{"compound": "wurtz-stannite Ag2GeHgS4", "space_group": "No. 31", "method": "DFT (r2SCAN)", "compression modulus [GPa]": 58}
{"compound": "GeMnO4Zn", "space_group": "No. 95", "method": "r2SCAN+U+rVV10", "density [g cm⁻³]": 5.69, "energy relative to competing phases [meV atom⁻¹]": 13}
{"compound": "GdMgTl2", "space_group": "No. 123", "method": "DFT (r2SCAN)", "volume per atom [Å³ per atom]": 25.3}
{"compound": "Sr16Y7Bi8NbO48", "space_group": "P1", "method": "r2SCANh", "density [g cm⁻³]": 6.42, "energy relative to competing phases [meV atom⁻¹]": 27}
{"compound": "Pt4Cd3In", "space_group": "I4/mmm", "method": "r2SCAN+rVV10", "volume per atom [Å³ per atom]": 16.9}
{"compound": "AgAlMg2Se4", "space_group": "No. 31", "method": "hybrid DFT (HSE06)", "net spin moment [μ_B/atom]": 0.00}
{"compound": "CaGePt(101)", "space_group": "No. 62", "method": "DFT-PBEsol", "surface energy γ [J/m²]": 0.83}
{"compound": "OSc3Ti(211)", "space_group": "No. 221", "method": "r2SCAN+rVV10", "surface energy γ [J/m²]": 1.77}
{"compound": "Cs6MgO4", "space_group": "P63mc", "method": "Slack's formula on r2SCAN+rVV10's elastic constants", "κ_L (Slack, 300 K) [W/(m·K)]": 0.1}
{"compound": "orthorhombic MgGeN2", "space_group": "Pna21", "observed": "MgGeN2 (Pna21): band gap 4.28 eV (film, optical transmittance)", "method": "DFT (r2SCAN)", "calculated energy band gap [eV]": 3.29}
{"compound": "monoclinic fergusonite-type holmium orthoniobate", "observed": "band gap 4.93 eV (monoclinic fergusonite, powder, UV-vis diffuse reflectance)", "method": "hybrid DFT (HSE06)", "remark": "4f levels left out", "calculated energy band gap [eV]": 5.22}
{"compound": "Nb6PdRu(201)", "space_group": "No. 200", "method": "DFT (r2SCAN)", "vacuum work function [eV]": 4.01}